With DFT-PBE, we obtain for cubic barium zirconate [Pm-3m] (+1.6% (110) biaxial strain) (remark: without LO-TO splitting) a highest zone-center phonon of 469 cm⁻¹. Experimentally, unstrained BaZrO3 (cubic perovskite, Pm-3m) has a highest zone-centre phonon of 516 cm⁻¹ (single crystal, infrared reflectivity with Kramers-Kronig analysis).
With PBE+U, we obtain for LiFeTiO4 [Imma] a magnetic moment of 0.00 μB per atom. In experiments on LiFeTiO4 (spinel, Fd-3m), the saturation moment per atom is 0.02 μB (quenched from 1000 °C).
With DFT-PBEsol, we obtain for NbCrN2 [R-3m] (at p = 20 GPa) a change in volume of -5.716 %.
With DFT-PBEsol, we obtain for RuNi [P4/mmm] a volume of 11.9 Å³ per atom.
With DFT (r2SCAN), we obtain for Pd3PtGe2Si2 [Pm] (shear strain of +6.75% between the [010] and [001] directions) a mean distance to the nearest neighbour of 2.435 Å, a shortest distance from Si to its first shell of neighbours of 2.405 Å and a longest distance from Si to its first shell of neighbours of 3.038 Å.
With DFT-PBEsol, we obtain for CuSc2GeN4 [P-6m2] a density of states within about 0.2 eV of the Fermi level of 0.425 states/eV per atom.
Calculations on IrLaGe3 [I4mm] with MACE-MPA-0 (machine-learned potential) (remark: without LO-TO splitting) yield a highest zone-center phonon of 245 cm⁻¹.
With DFT-PBE, we obtain for CoAg2Cu [P-6m2] a formation energy of 0.29 eV per atom.
With DFT-PBE, we obtain for Co4YP12 [Im-3] a formation energy of -0.55 eV per atom.
With HSE06@PBE, we obtain for In4ClBr3 [Cmmm] a calculated band gap of 1.64 eV.
Calculations on WSSe [P-3m1] (-0.75% [11-20] uniaxial strain) with CHGNet 0.3.0+D3(BJ) (machine-learned potential) yield a volume of 18.7 Å³ per atom.
Calculations on β′-AgZn [Pm-3m] (+1.5% uniaxial strain along [110]) with DFT-PBEsol yield a density of states within about 0.2 eV of the Fermi level of 0.243 states/eV per atom and a mean Fermi velocity of 14.17 10⁵ m/s.